Compound & Symmetry & System & Method & Remark & Mean atomic volume [Å³ per atom] & expt. \\
\hline
Mg₅SnO₆ & No. 8 & - & SevenNet-0 (machine-learned potential) & - & 13.4 & - \\
ordered Nb₀.₅Ta₀.₅Si & No. 25 & - & DFT (PBEsol) & - & 15.6 & - \\
GeZr3C3Sn & P3m1 & at 6 GPa & DFT (PBEsol) & - & 17.1 & - \\
In₃Hg₅O₄ & No. 12 & 5 GPa & SevenNet-l3i5 (machine-learned potential) & - & 18.6 & - \\
TiTa2Nb2Ru5 & P4/mmm & +3% biaxial strain in the (001) plane & DFT (r2SCAN) & - & 15.8 & - \\
Pb₄NF₄Cl & No. 8 & - & rVV10 & - & 22.3 & - \\
Co₉PtNi₂ & No. 123 & +1.5% (001) biaxial strain & EAM (force field) & - & 11.4 & - \\
Co3NiSi4 & R3 & -1.5% biaxial strain in the (0001) plane & DFT (PBE) & - & 10.8 & - \\
InTe & No. 160 & - & PBE+D3(BJ) & - & 35.2 & InTe (Fm-3m): volume = 29.22 Å³/atom (diffraction) \\
rock salt HfN & No. 225 & - & DFT (LDA) & - & 11.1 & volume = 11.53 Å³/atom (diffraction) \\
Hf₂VN₃ & No. 164 & +1.2% (112̄0) biaxial strain & MACE-MPA-0 (machine-learned potential) & - & 10.9 & - \\
hexagonal GaN & - & ε_[11̄00] = -1%, uniaxial & Stillinger-Weber (force field) & - & 11.4 & unstrained GaN (P63mc): volume = 11.52 Å³/atom (diffraction) \\
Au₃AgIn & No. 156 & -2% (0001) biaxial strain & PET-OMat-S (machine-learned potential) & - & 20.7 & - \\
SiO₂ & No. 139 & +1.5% (001) biaxial strain & non-SCC DFTB (tight binding) & - & 16.9 & unstrained SiO2 (P3221): volume = 12.55 Å³/atom (diffraction) \\
Pt₂PdSi & No. 26 & - & DFT (PBE) & doubtful: the cell's symmetry or starting geometry may have kept it from a lower structure & 15.3 & - \\
B2 PtAl & No. 221 & - & PET-OMAD-S (machine-learned potential) & - & 14.3 & - \\